{"compound": "AgSb2F12", "space_group": "P-1", "method": "r2SCAN+D3(BJ)", "volume [Å³ per atom]": 14.1, "experiment": "volume 14.65 Å³/atom (diffraction)"}
{"compound": "La2AsSe", "space_group": "P4/mmm", "method": "PET-MAD-S 1.6 (machine-learned potential)", "volume [Å³ per atom]": 28.9}
{"compound": "ordered In0.75Ga0.25As", "space_group": "P3m1", "method": "PBEsol", "volume [Å³ per atom]": 26.8}
{"compound": "KSrSb", "space_group": "P63/mmc", "method": "PET-OMat-S (machine-learned potential)", "volume [Å³ per atom]": 36.1}
{"compound": "Sr3Sn5", "space_group": "Cmcm", "method": "SevenNet-0 (machine-learned potential)", "volume [Å³ per atom]": 32.3, "experiment": "volume 30.90 Å³/atom (diffraction)"}
{"compound": "Ti2CuAl3", "space_group": "P6_3/mmc", "method": "PET-OMat-S (machine-learned potential)", "volume [Å³ per atom]": 15.4}
{"compound": "Mo12Co3Ir", "space_group": "Fm-3", "method": "PET-OMat-S (machine-learned potential)", "volume [Å³ per atom]": 14.7}
{"compound": "ordered In0.5Al0.5N", "space_group": "Pna2_1", "method": "PET-OMAD-S (machine-learned potential)", "volume [Å³ per atom]": 12.7}